HSE06 hybrid DFT predicts that calcium hafnium sulfide in P3m1, No. 156 (at the lattice parameters of SrHfS₃) has a calculated lowest direct bandgap of 2.332 eV.
HSE06@PBE predicts that CdCl2 in R-3m (+2% biaxial strain in the (0001) plane) has a calculated lowest direct bandgap of 4.679 eV. Experimentally, unstrained CdCl2 (R-3m) has a band gap of 6.4 eV (single crystal, near-normal-incidence reflectance).
RPBE predicts that W₄Se₅Te₃ in P3m1, No. 156 (-1.5% axial strain in the [1-100] direction) has a calculated lowest direct bandgap of 1.014 eV.
HSE06@PBE predicts that Mg2SnSiN4 in I-4 (-0.75% uniaxial strain along [100]) has a calculated lowest direct bandgap of 3.817 eV.
DFT (PBEsol) predicts that tausonite (STO) (under 7.5 GPa) has a calculated lowest direct bandgap of 2.224 eV. Experiment gives SrTiO3 (cubic perovskite, Pm-3m) at ambient pressure a smallest direct gap of 3.75 eV (Γ-Γ).
DFT (PBEsol) gives GaSc₃YN₅ in Cm, No. 8 (at the lattice parameters of YSc₃InN₅) a calculated lowest direct bandgap of 1.170 eV.
B3PW91 gives AlInP₂ in P-4m2, No. 115 (-0.5% (001) biaxial strain) a calculated lowest direct bandgap of 2.810 eV. In experiments on Al0.5In0.5P (alloy, F-43m), the smallest direct gap is 2.69 eV (film, 5 K).
DFT (PBEsol) predicts that In₂Sc₄YN₇ in Cm, No. 8 has a calculated lowest direct bandgap of 0.836 eV.
HSE06@PBE gives defect chalcopyrite cadmium gallium selenide (under biaxial strain of -3% in the (001) plane, other dimensions fixed) a calculated lowest direct bandgap of 2.351 eV. When unstrained CdGa2Se4 (I-4) is measured, the smallest direct gap is 2.5 eV (photoconductivity).
rev-vdW-DF2 gives W₂SSeTe₂ in P3m1, No. 156 a calculated lowest direct bandgap of 1.103 eV.
r2SCAN meta-GGA predicts that MoTiCaO₆ in P312, No. 149 (+1% axial strain in the [0001] direction) has a calculated lowest direct bandgap of 3.160 eV.
PBE0 predicts that arsenic(III) iodide in R-3, No. 148 has a calculated lowest direct bandgap of 3.572 eV.
PBE0@PBE gives Al₂SnGeO₆ in R3, No. 146 (+1.2% (0001) biaxial strain) a calculated lowest direct bandgap of 3.587 eV.
HSE03 gives alpha-germanium monotelluride in R3m, No. 160 (under biaxial strain of +2% in the (0001) plane, other dimensions fixed) a calculated lowest direct bandgap of 0.739 eV.
HSE06 hybrid DFT predicts that SrSc2B2O7 in R32 (on the lattice of BaSc2B2O7) has a calculated lowest direct bandgap of 5.875 eV.
HSE06 hybrid DFT predicts that InCuPI in I2₁2₁2₁, No. 24 (strained +3% in shear between [010] and [001]) (remark: doubtful: the step to a band edge, which was taken from another method's bands, may not hold here) has a calculated lowest direct bandgap of 1.089 eV.
DFT-LDA predicts that SnHfPb₂O₆ in P4/mmm, No. 123 (under 10 GPa) has a calculated lowest direct bandgap of 2.464 eV.
HSE06 hybrid DFT predicts that La2O2Te in I4/mmm (+2% biaxial strain in the (001) plane) has a calculated lowest direct bandgap of 3.059 eV.
LDA+U predicts that SiWO5 in I4mm has a calculated lowest direct bandgap of 1.591 eV.
PW91 predicts that rock salt boron nitride has a calculated lowest direct bandgap of 5.871 eV. In experiments on BN (hexagonal (h-BN), P63/mmc), the smallest direct gap is 6.45 eV (film, doped, 300 K, photocurrent excitation spectroscopy).
r²SCAN+rVV10 predicts that scandium(III) selenide in R-3m, No. 166 has a calculated lowest direct bandgap of 2.145 eV. Measurements on Sc2Se3 (Fddd) find a band gap of 2.13 eV.
mBJ gives low clinoenstatite magnesium metasilicate (+0.8% (010) biaxial strain) a calculated lowest direct bandgap of 6.991 eV. Experiment gives unstrained MgSiO3 (enstatite, Pbca) a band gap of 8.8 eV (300 K, normal-incidence specular reflectance).
DFT-LDA gives Si₃Ge₂Sn in P3m1, No. 156 (remark: doubtful: the gap is so narrow that the bands may be crossed or inverted) a calculated lowest direct bandgap of 0.112 eV.
AM05 predicts that Ga₄SbAs₃ in P-43m, No. 215 (remark: doubtful: the gap is so narrow that the bands may be crossed or inverted) has a calculated lowest direct bandgap of 0.016 eV. When GaAs0.75Sb0.25 (alloy, F-43m) is measured, the band gap is 1.08 eV (film, 300 K, photoemission).